First-principles data

| formula | symmetry | observed | method | result |
|---|---|---|---|---|
| KCuNi2S4 | I-4m2 | - | r²SCAN | cell volume per atom 19.0 Å3/atom |
| scandium platinum silicide Sc4PtSi | P21/m | - | r²SCAN | largest atomic magnetic moment 0.34 μB; Js 0.16 T; absolute value of the spin polarization at EF 19 %; energy by which FM order is favored over the best competing order 5 meV per magnetic atom |
| rubidium iron palladium fluoride RbFePdF6 | R-3m | - | r2SCAN+U | formation energy from the elements -2.34 eV per atom |
| thallium oxide Tl2O3 | P21 | Tl2O3 (Ia-3): band gap = 1.4 eV (degenerate n-type) | HSE | calculated electronic band gap 0.22 eV |
| Lu4BiO4Br | Cmmm | - | r²SCAN | density 9.67 g cm⁻³; formation energy with respect to competing phases 15 meV atom⁻¹; cohesive energy (E_coh) 6.27 eV per atom |
| NaAlH4 | I41/amd | NaAlH4 (I41/a): formation enthalpy = -116 kJ/mol | r²SCAN | formation energy from the elements -0.16 eV per atom |
| Sr2Nb2O7 | Cmc21 | volume = 13.58 Å³/atom (diffraction) | r²SCAN | cell volume per atom 13.9 Å3/atom |
| silver bismuth telluride AgBiTe2 | P212121 | - | r2SCAN+rVV10 | magnetic moment per atom 0.00 Bohr magnetons per atom |